Simulation summary

Task: estimate the DFT-r2SCAN result for CsVTe3 (C2221).
Answer: E_form -0.69 eV atom⁻¹

Task: estimate the r²SCAN+D3(BJ) result for PbCdAs2 (P-4m2, No. 115) (remark: doubtful: it includes the strain energy of another functional's geometry).
Answer: E_form -0.03 eV atom⁻¹

Task: estimate the DFT-PBEsol result for TaMo (Imma).
Answer: E_form -0.18 eV atom⁻¹

Task: estimate the PET-OMat-S (machine-learned potential) result for Al6InMgBa2 (C222, No. 21).
Answer: E_form -0.23 eV atom⁻¹

Task: estimate the DFT-PBEsol result for ScIn2YN4 (R3m).
Answer: E_form -0.91 eV atom⁻¹

Task: estimate the mBEEF result for KTaF6 (potassium hexafluorotantalate) (P42/mcm, No. 132).
Answer: E_form -3.44 eV atom⁻¹

Q: What does DFT (LDA) give for Te4AsP3I4 (P3m1, No. 156)?
A: The E_form is -0.21 eV atom⁻¹.

Q: What does DFT-PBEsol give for Al3P2N (P-4m2, No. 115)?
A: The E_form is -0.69 eV atom⁻¹.

When CaO (cubic, Fm-3m) is measured, the formation enthalpy is -635.1 kJ/mol (298 K).
Q: What does MACE-MPA-0+D3(BJ) (machine-learned potential) give for CaO (Pm-3m)?
A: The E_form is -2.83 eV atom⁻¹.

Q: What does r²SCAN+D3(BJ) give for MgLa2SnO6 (R-3)?
A: The E_form is -3.12 eV atom⁻¹.

Task: estimate the SevenNet-0 (machine-learned potential) result for NbTaSnS6 (Cm, No. 8).
Answer: E_form -0.71 eV atom⁻¹

Task: estimate the DFT-HSE06 result for Al4PAsSb2 (P-4m2).
Answer: E_form -0.43 eV atom⁻¹

Q: What does MS0 give for HfBi2MgO6 (R3, No. 146)?
A: The E_form is -2.28 eV atom⁻¹.

As measured, Sn2Pd (I41/acd) has a formation enthalpy of -150 kJ/mol (at 300 K, by direct drop calorimetry).
Q: What does PET-OMAD-S (machine-learned potential) give for Sn2Pd (Fm-3m, No. 225)?
A: The E_form is -0.44 eV atom⁻¹.

Q: What does DFT (LDA) give for ZnCuY4 (P4/mmm, No. 123)?
A: The E_form is -0.17 eV atom⁻¹.

Q: What does DFT-PBEsol give for In3PAs2 (Imm2, No. 44)?
A: The E_form is -0.19 eV atom⁻¹.

Q: What does MACE-MPA-0 (machine-learned potential) give for Si6SnC2Ge3 (Fmm2, No. 42)?
A: The E_form is 0.32 eV atom⁻¹.

Q: What does DFT (LDA) give for PtAg3 (I4/mmm, No. 139)?
A: The E_form is 0.01 eV atom⁻¹.

Task: estimate the PET-OMat-S (machine-learned potential) result for Ag5Pt (P-6m2, No. 187).
Answer: E_form -0.01 eV atom⁻¹

Q: What does DFT (LDA) give for HgCd2STe2 (Imm2, No. 44)?
A: The E_form is -0.31 eV atom⁻¹.

Task: estimate the r²SCAN+D3(BJ) result for La2SbSe (P4/mmm).
Answer: E_form -1.90 eV atom⁻¹

Q: What does AM05 give for NiAuSb2 (P-3m1, No. 164)?
A: The E_form is -0.20 eV atom⁻¹.

Q: What does PET-OMAD-S (machine-learned potential) give for AlZr4Ge (I422, No. 97)?
A: The E_form is -0.57 eV atom⁻¹.

Q: What does revTPSS give for AuNiTa2 (P4mm, No. 99) (remark: doubtful: it includes the strain energy of another functional's geometry)?
A: The E_form is -0.14 eV atom⁻¹.

Q: What does r²SCAN+rVV10 give for CuZrHf (P4/mmm, No. 123)?
A: The E_form is -0.14 eV atom⁻¹.

Task: estimate the DFT-HSE06 result for Al5RhZr (P4/mmm, No. 123).
Answer: E_form -0.75 eV atom⁻¹

Q: What does DFT-PBEsol give for Al2B4As3Sb3 (P3m1, No. 156)?
A: The E_form is 0.13 eV atom⁻¹.

Q: What does DFT (LDA) give for In2Fe (Fmmm, No. 69) (remark: not the ground state; doubtful: it includes the strain energy of another functional's geometry)?
A: The E_form is 0.10 eV atom⁻¹.

Q: What does PET-OMAD-S (machine-learned potential) give for Ag3Ru3MoTa (P-6m2, No. 187)?
A: The E_form is 0.29 eV atom⁻¹.

Q: What does MACE-MPA-0 (machine-learned potential) give for Ga3ZnPt4Ge4 (P-43m, No. 215)?
A: The E_form is -0.46 eV atom⁻¹.

Task: estimate the DFT-PBEsol result for Ga2C (P63/mmc).
Answer: E_form 0.46 eV atom⁻¹

Task: estimate the DFT-PBEsol result for Mo2Hf3TiC3 (P3m1, No. 156).
Answer: E_form -0.51 eV atom⁻¹